| crystal | space group | case | experimental value | functional | remark | result |
|---|---|---|---|---|---|---|
| B2 CuPd | Pm-3m | +1% biaxial strain in the (001) plane | - | GGA-PBEsol | - | calculated density 10.81 g/cc; mean nearest-neighbour distance 2.570 angstrom; shortest Pd–neighbor distance in the first coordination shell 2.570 angstrom; longest Pd–neighbour distance in the first coordination sphere 2.570 angstrom; (001) out-of-plane strain -1.592 % |
| Ag2ZnSiH8 | P3m1 | on the lattice of Ag2ZnGeH8 | - | AM05 | - | N(E) within ~0.4 eV of EF 0.132 states/eV per atom |
| Sn3Sb2 | Pn-3m | (001) biaxial strain, ε = +1% | - | GGA-PBE | - | energy difference ΔE with respect to the unstrained lattice 0.234 meV atom⁻¹; mean biaxial stress (tension positive) 0.168 GPa |
| CsNa3Se6 | Cm | - | - | PET-MAD-S 1.6 (machine-learned potential) | - | formation energy -0.83 eV/atom |
| MnFeNi | P3m1 | - | - | GGA-PBEsol | - | average volume per atom 10.2 Å^3/atom |
| beta-trisilicon tetranitride | - | - | - | SCAN | - | hole eff. mass (directional harmonic avg.) 1.017 m0 |
| 2H-copper aluminum dioxide | P63/mmc | - | a = 2.858, c = 11.293 Å (diffraction); CuAlO2 (delafossite, R-3m): density = 5.06 g/cm³ | GGA-PBE | - | calculated density 4.957 g/cc; mean nearest-neighbour distance 1.895 angstrom; cell parameter a 2.882 angstrom; c 11.41 angstrom; ⟨d⟩ from the Al site to its 6 NNs 1.925 angstrom |
| Ni3Ag3Sb2 | P4mm | - | - | MACE-MPA-0 (machine-learned potential) | - | softest optical mode frequency at q = 0 (negative if unstable) 41.83 cm⁻¹ |
| InGaAlSb3 | P3m1 | - | - | GGA-PBEsol | - | VRH shear modulus G 25.21 GPa; Hill Young's modulus EH 64.46 GPa; C11 85.17 GPa; C12 31.84 GPa; C13 27.30 GPa; C33 93.14 GPa |
| InAuO | P4/mmm | - | - | DFT-LDA | - | N(E) within ~0.2 eV of EF 0.357 states/eV per atom; mean Fermi velocity ⟨vF⟩ 6.225 10⁵ m/s |
| In2Ga2P3As | Pmm2 | - | - | GGA-PBEsol | - | cell parameter a 4.019 angstrom; b lattice parameter 8.068 angstrom; c 5.744 angstrom; calculated density 4.787 g/cc; mean nearest-neighbour distance 2.428 angstrom |
| HfZr3CN3 | P3m1 | - | - | r²SCAN | - | average volume per atom 12.2 Å^3/atom |
| LaCeO3 | P3m1 | - | - | GGA-PBEsol | - | average volume per atom 15.4 Å^3/atom |
| HfMoZrNbO8 | P2 | - | - | DFT-LDA | - | N(E) within ~0.4 eV of EF 0.296 states/eV per atom; near-EF spin polarization 42.70 %; highest spin moment of any atom 1.859 μ_B |
| PbSnO2 | P4/nmm | - | - | PET-OMAD-S+D3(BJ) (machine-learned potential) | without LO-TO splitting | maximum zone-center phonon frequency (no LO-TO splitting) 496 cm⁻¹ |
| VMoB4 | P-6m2 | - | - | PET-OMat-S (machine-learned potential) | - | C44 216.4 GPa |
| TaNbO5 | P21/m | - | - | PET-OMAD-S (machine-learned potential) | - | average volume per atom 13.8 Å^3/atom |
| LiCaHfNbO6 | F-43m | - | - | HSE | - | calculated Eg^dir 3.960 eV |
| Li2TaSbO6 | R-3 | - | - | DFT-LDA | - | calculated Eg^dir 3.177 eV |
| carbon | Fd-3m | -3% biaxial strain in (001), no Poisson relaxation | unstrained C (diamond, Fd-3m): hole mass = 1.1 m_e (300 K) | LDA (VWN) | - | hole eff. mass (directional harmonic avg.) 0.330 m0 |
| InGa2P3 | P3m1 | (11-20) biaxial strain, ε = -2.4% | - | HSE06@PBE | - | calculated band-gap energy 1.63 eV |
| double perovskite LiBa2ReO6 | Fm-3m | - | - | GGA-PBE | - | calculated band-gap energy 1.97 eV |
| Ni2AuSn | Pm-3m | - | - | MACE-MPA-0 (machine-learned potential) | - | bulk modulus B 144 GPa |
| CuGaCl4 | Cmmm | at a pressure of 4 GPa | - | MS2 | doubtful | hole eff. mass (directional harmonic avg.) 2.219 m0 |